Q: What does r2SCAN give for cubic SrCl₂?
A: The G-modulus is 15 GPa and the E is 40 GPa.
In the lab, it shows a shear modulus of 16.1 GPa (fluorite).

Q: What does r2SCAN give for the La-Ir-Ga compound LaIrGa (#189) (no spin)?
A: The G-modulus is 13 GPa and the E is 35 GPa.

Q: What does r2SCAN give for SnB₆O₄N₄ (#1)?
A: The G-modulus is 38 GPa and the E is 96 GPa.

Task: estimate the r2SCAN result for the rhodium silicide RhSi₂ (#225).
Answer: G-modulus 21 GPa and E 61 GPa

Task: estimate the r2SCAN result for Eu₂C₆SF (#156).
Answer: G-modulus 60 GPa and E 150 GPa

Task: estimate the r2SCAN result for LiScS2 (P-3m1).
Answer: G-modulus 37 GPa and E 92 GPa

Q: What does r2SCAN give for the osmium iridium boride OsIrB₂ (#187)?
A: The G-modulus is 128.4 GPa and the E is 343 GPa.

Q: What does r2SCAN+rVV10 give for BeSc₂B₂C (#25)?
A: The G-modulus is 180 GPa and the E is 405 GPa.

Q: What does PBE give for stishovite (SiO₂) (#136)?
A: The G-modulus is 199.8 GPa and the E is 480 GPa.
As measured, SiO2 (P42/mnm) has a shear modulus of 220 GPa (stishovite (rutile structure), 298 K, isotropic average) and a Young's modulus of 536.2 GPa (single crystal, Hill average of measured single-crystal constants).

Q: What does r2SCAN give for AlTaO4 (Pbcn)?
A: The G-modulus is 143.1 GPa and the E is 363 GPa.

Task: estimate the r2SCAN+rVV10 result for TlTaOCl4 (C2/m).
Answer: G-modulus 21.7 GPa and E 53.3 GPa

Task: estimate the r2SCAN result for Heusler Rh2MnGe (Fm-3m).
Answer: G-modulus 65 GPa and E 178 GPa

Task: estimate the PBE result for the molybdenum beryllium carbide MoBe₂C₂ (#194).
Answer: G-modulus 233 GPa and E 542 GPa

Task: estimate the r2SCAN+rVV10 result for the cesium silver oxide CsAgO₂ (#63).
Answer: G-modulus 12 GPa and E 32 GPa

Q: What does r2SCAN+U give for MnFeO₄H (#4)?
A: The G-modulus is 112 GPa and the E is 278 GPa.

Task: estimate the r2SCAN+rVV10 result for the cesium rubidium bismuth chloride Cs₂RbBiCl₆ (#14).
Answer: G-modulus 5 GPa and E 14 GPa

Task: estimate the r2SCAN result for In2TiTeO8 (P2).
Answer: G-modulus 77 GPa and E 202 GPa

Q: What does r2SCAN+U give for AlNiBO₄ (#62)?
A: The G-modulus is 123 GPa and the E is 308 GPa.

Task: estimate the PBE result for CoSbS (P213).
Answer: G-modulus 84 GPa and E 202 GPa

Task: estimate the r2SCAN+rVV10 result for BaMgSi (Pnma).
Answer: G-modulus 25 GPa and E 61 GPa

Task: estimate the r2SCAN result for ZrTi2Sn (P42/mmc) (no spin).
Answer: G-modulus 38 GPa and E 104 GPa

Q: What does r2SCAN+U give for UO2 (Fm-3m)?
A: The G-modulus is 86.7 GPa and the E is 228 GPa.
In the lab, it shows a shear modulus of 83 GPa (isotropic average of measured elastic constants) and a Young's modulus of 186 GPa (298 K).

Q: What does r2SCAN give for Cs₃BAs₂ (#15)?
A: The G-modulus is 6 GPa and the E is 17 GPa.

Q: What does r2SCAN give for cubic BaF₂ (#225)?
A: The G-modulus is 26 GPa and the E is 67 GPa.
When it is measured, the shear modulus is 25.2 GPa (295 K, Hill average of single-crystal elastic constants) and the Young's modulus is 65.6 GPa (295 K, Hill average of single-crystal elastic constants).